Simulation summary

As measured, Ag (Fm-3m) has a volume of 16.87 Å³/atom (diffraction). When silver is calculated with DFT (PBE), the volume is 18.1 Å³/atom. When a two-dimensional (2D) nanosheet of ScBi₂SbSe₂Te₄ (Pm) (1 layer) is calculated with MS2 (remark: doubtful), the electron affinity is 4.49 eV. We ran DFT (PBE) on palladium platinum germanide (Pd₃PtGe₄) (Pm) and found that its density of states within about 0.4 eV of the Fermi level is 0.270 states/eV per atom. We ran DFT (PBE) on a (110) slab of intermetallic HfTi₂ (C2/m) (8.8 Å film) and found that its work function is 3.55 eV. When substitutional B on the S site (BS) in Pb₂TeS (R-3m) (1 in 7) is calculated with SevenNet-l3i5 (machine-learned potential), the substitution energy is 4.49 eV. We ran DFT (PBEsol) on the neutral O vacancy (VO) (site 1 of 5) in magnesium zinc oxide (MgZn₄O₅) (R3m) (30-atom cell, from the pure elements) and found that its defect formation energy is 5.41 eV. We ran DFT-LDA on Cs (Im-3m) and found that its density of states within about 0.4 eV of the Fermi level is 1.211 states/eV per atom. When a (111) slab of intermetallic GdPt₃ (Pm-3m) (9.4 Å film) is calculated with DFT (PBE), the net moment is 1.78 μB/atom. We ran DFT (PBEsol) on a neutral Cs vacancy (site 2 of 2) in Cs3HF2 (Immm) (30-atom cell, from the pure elements) and found that its defect formation energy is 2.77 eV. We ran MACE-MPA-0 (machine-learned potential) on FeNiSe2 (P-3m1) and found that its volume is 15.8 Å³/atom. When the (001) surface of rock-salt PbSe (Fm-3m) (15.3 Å film) is calculated with DFT (PBEsol), the surface energy is 0.26 J/m2. When intermetallic MnFeNi (P3m1) is calculated with vdW-DF-C09, the density of states within about 0.2 eV of the Fermi level is 1.261 states/eV per atom and the mean Fermi velocity is 2.835 10⁵ m/s.